- Ag2CdGeSe3Te [Cm]: GW (G₀W₀@r²SCAN) calculated energy band gap 0.6 eV
- Co4NiCu [P-6]: PBEsol unit-cell parameter a 4.258 angstrom, unit-cell parameter c 4.023 angstrom
- SnPd8Pt2 [P-1]: optB88-vdW electronic DOS in a window of about ±0.4 eV centered on the Fermi energy 1.177 states/eV per atom
- Mo3TaSe8 [Pm], sheet, 2-layer: r²SCAN-L electronic DOS in a window of about ±0.2 eV centered on the Fermi energy 0.357 states/eV per atom
- NiSb2O6 [P42/mnm], (100) surface, 9.3 Å film: PBEsol largest local spin magnetic moment μ_spin 1.551 μ_B
- Al3NiPtCo [P4/mmm]: r²SCAN unit-cell parameter a 2.835 angstrom, unit-cell parameter c 18.61 angstrom
- ZnMgTe2(100) surface [Pnma], 11.2 Å thick layer: N12-SX calculated energy band gap 2.1 eV
- LaAsP [P2_1/c], As-site Ge (Ge(As)), dopant: Ge, 25%: HSE06 calculated energy gap between occupied and unoccupied states 0.000 eV
- GaInNSb [Pmn2_1], N-site Si (Si(N)), 1 of 8 replaced: r²SCAN+D4 substitutional energy 0.2 eV
- SnIrSc(10-10) surface [P-62m], 19.5 Å thick layer: r²SCAN+D3(BJ) electronic DOS in a window of about ±0.2 eV centered on the Fermi energy 0.515 states/eV per atom
- ZrHfSSe3 [Cm], sheet, number of layers: 1: LDA electron affinity (EA) 5.4 eV
- Mo [Pm-3n]: r²SCAN+SOC V/N 16 Å3/atom [experiment: Mo (Im-3m): volume 15.59 Å³/atom (diffraction)]
- AlZr4As(101) surface [P4/mcc], 8.4 Å thick layer: r²SCAN+SOC calculated energy band gap 0.0 eV
- In2YKCl6 [R3], In-site Cd (Cd(In)) (site 2 of 2), 1 of 6 replaced: BEEF-vdW total magnetization of the cell 1 μ_B, largest local spin magnetic moment μ_spin 0.365 μ_B
- KYO2 [P63/mmc], (11-20) surface, 6.9 Å film: N12-SX calculated Eg (direct) 2.861 eV
- TaSmNaKO5 [P4/nmm]: r²SCAN+SOC largest local spin magnetic moment μ_spin 4.797 μ_B, max. abs. orbital moment on a single atom 0.326 μ_B
- Mg4BaGe2Si [P4/mmm], neutral missing Si atom (V(Si)), 32-atom cell, μi = μi(pure element): LDA (remark: doubtful: it includes the strain energy of another functional's geometry) E_f 1.8 eV
- Hf3Ge2 [P4/mbm], Pt substituting for Ge, 1 in 12: optB88-vdW electronic DOS in a window of about ±0.4 eV centered on the Fermi energy 0.714 states/eV per atom
- In3P2As [P-4m2], Ga substituting for In (site 2 of 3), 1 in 24: r²SCAN unit-cell parameter a 4.213 angstrom, unit-cell parameter c 17.84 angstrom, avg. dopant–NN distance (4 neighbors) 2.449 angstrom, change in average atomic volume -0.937 %
- Ga3B5N4As4 [Cm], neutral Ga-on-As antisite defect (Ga(As)) (site 4 of 4), periodic cell with 32 atoms: r²SCAN electronic DOS in a window of about ±0.4 eV centered on the Fermi energy 0.056 states/eV per atom
- Fr2ScAgCl6 [Fm-3m]: HSE06 unit-cell parameter a 10.62 angstrom, ρ 4.500 g/cm^3, nearest-neighbor distance averaged over all atoms 2.784 angstrom, shortest nearest-neighbor distance 2.502 angstrom
- scheelite YLiF4, neutral Li-on-Y antisite defect (Li(Y)), periodic cell with 24 atoms: HSE06 (remark: doubtful: the cell, or its vacuum, may be too small for this result) calculated maximum bandgap in the neighbourhood of the Fermi energy 6.521 eV, calculated energy gap between occupied and unoccupied states 2.708 eV [experiment: undoped YLiF4 (I41/a): band gap 10.5 eV]
- MgGeO3, (110) film, about 8 Å thick, with sulfur in place of the outermost oxygen: HSE06 ionization potential 6.6 eV
- TlYGeBr6 [P312]: r²SCAN electron effective mass m* 1.01 m_e
- VW4CN4 [P3m1], As substituting for N (site 4 of 4), 1 in 16: optB88-vdW electronic DOS in a window of about ±0.4 eV centered on the Fermi energy 0.355 states/eV per atom
- OsTaSb(110) surface [F-43m], 10.9 Å thick layer: PBEsol surface energy 2.2 J/m²
- Ca2NI [P6_3/mmc]: DSH calculated maximum bandgap in the neighbourhood of the Fermi energy 3.979 eV, calculated energy gap between occupied and unoccupied states 3.979 eV
- Si8SeS3 [Cm]: r²SCAN (remark: doubtful: it includes the strain energy of another functional's geometry) mixing energy relative to Si2Se and Si2S in the Cmcm structure -0.028 meV per atom
- Rh2W3MoTi6 [I4mm]: LDA calculated energy band gap 0.0 eV
- PtNbGe [P-6m2], neutral missing Nb atom (V(Nb)), periodic cell with 36 atoms: HISS electronic DOS in a window of about ±0.4 eV centered on the Fermi energy 0.392 states/eV per atom
- Fe3As [P6_3/mmc]: r²SCAN electronic DOS in a window of about ±0.2 eV centered on the Fermi energy 0.484 states/eV per atom, spin polarization near the Fermi level -32.72 %, largest local spin magnetic moment μ_spin 2.763 μ_B
- Nb3B4 [C2/m], B-site F (F(B)) (9-fold site), 1 of 20 replaced: PBEsol electronic DOS in a window of about ±0.4 eV centered on the Fermi energy 0.300 states/eV per atom